Computed values

formula, space group, system, theory, remark, result, observed
CrTeO3F, P2_1/c, -, r²SCAN, -, net magnetization 0.5 μB/atom, -
chalcopyrite MgSiN2, I-42d, -, PBE+D3(BJ), -, computed band-gap energy 3.7 eV, "MgSiN2 (wurtzite-type superstructure, orthorhombic, Pna21): band gap 5.6 eV (powder, X-ray absorption and emission spectroscopy)"
Tl6SiGeF14, Cmmm, at 4.5 GPa, revPBE, -, effective mass of electrons 0.47 m_0, -
ZnFe2HfO6, R3, -, GGA-PBE, -, net magnetization 0.0 μB/atom, -
Au4Pb2P3Sb, Cm, "uniaxially strained by +2% along [100], zero transverse strain", GGA-PBEsol, -, average nearest-neighbour interatomic distance 2.450 Å; minimum distance from Au to its nearest neighbors 2.302 Å; maximum first-shell bond length around gold 2.936 Å, -
fluorite titanium(IV) oxide, Fm-3m, -, GGA-PBE, -, E − E_anatase 298.0 meV per atom, -
CsCoFeF6, C2/c, -, r²SCAN, -, maximum spin magnetic moment on a single atom 4.250 Bohr magnetons, -
Hf3ZrO8, Pmm2, on the lattice of Hf3GeO8, GGA-PBEsol, -, "average nearest-neighbour interatomic distance 2.039 Å; ⟨dNN⟩ (Zr site, 4-fold coordination) 2.052 Å", -
ordered Ge0.2Si0.8C, I-4m2, +2.4% [110] uniaxial strain, r2SCAN+D3(BJ), -, cell volume per atom 11 Å^3/atom, -
Pb2ZrNbO6, P4mm, -, SevenNet-0 (machine-learned potential), -, E_f -2.2 eV atom⁻¹, -
TaNbN2, Ama2, +1.6% biaxial strain in the (100) plane, GGA-PBE, -, maximum first-shell bond length around tantalum 2.260 Å; lattice strain Δd/d0 of the (100) planes -0.534 %, -
CaMg4Nd, F-43m, -, r²SCAN, not the ground state, DOS within ~0.2 eV of EF 1.354 states/eV per atom; spin polarization P close to the Fermi level 43.73 %; maximum spin magnetic moment on a single atom 3.744 Bohr magnetons, -
Pb2ScVO6, Amm2, -, GGA-PBEsol, -, reciprocal of the direction-averaged inverse hole effective mass 0.536 m_0; VRH shear modulus G 35.69 GPa; Young's modulus (Voigt–Reuss–Hill average) 93.74 GPa; Poisson's ratio (Voigt–Reuss–Hill average) 0.313; polycrystalline longitudinal sound velocity 4.184 km s⁻¹, -
ScFeO3, R-3, -, GGA-PBEsol, -, computed smallest direct gap 1.174 eV, -
Sc2YGaN4, Pmmm, -, GGA-PBEsol, without LO-TO splitting, top zone-centre optical mode 608 cm⁻¹, -
2H-silver aluminium oxide, -, -, GGA-PBEsol, -, unit cell dimension a 2.882 Å; c 12.18 Å; calculated density 6.324 g cm⁻³; average nearest-neighbour interatomic distance 1.962 Å, "a = 2.896, c = 12.219 Å (2H, single crystal, X-ray diffraction)"
ordered Ga0.5Al0.5N, R3m, "uniaxially strained by +1.5% along [11-20], zero transverse strain", GGA-PBEsol, -, lowest Γ-point phonon frequency excluding acoustic modes (imaginary reported as negative) 176.8 cm⁻¹; average ε∞ 5.240, "Ga0.5Al0.5N (alloy, P63mc): electronic permittivity 4.4 (film, in the basal plane, infrared ellipsometry)"
Ga3AlAs3Sb, Cm, -, HSE06, -, computed smallest direct gap 1.184 eV, -
GaAlSe3, R-3, -, LDA, doubtful, DOS within ~0.2 eV of EF 0.012 states/eV per atom, -
Ba2Mn2Bi2O, P6_3/mmc, -, GGA-PBEsol, not the ground state, net magnetization 1.4 μB/atom, -
GaAl2AsSb2, P3m1, under biaxial strain of -1% in the (11-20) plane, GGA-PBE, -, unit cell dimension a 4.262 Å; c 10.39 Å; calculated density 4.455 g cm⁻³; average nearest-neighbour interatomic distance 2.570 Å; minimum distance from Ga to its nearest neighbors 2.632 Å; maximum first-shell bond length around gallium 2.658 Å, -
Na2MnCoAs2, P-4m2, -, PET-OMat-S (machine-learned potential), -, elastic stiffness c44 24.55 GPa, -
Al5PAsSb3, R3m, -, GGA-PBEsol, -, computed smallest direct gap 0.302 eV, -
CsCl-type ruthenium monosilicide, Pm-3m, "+3% (110) biaxial strain, out-of-plane dimension fixed", GGA-PBEsol, without LO-TO splitting, top zone-centre optical mode 225 cm⁻¹, -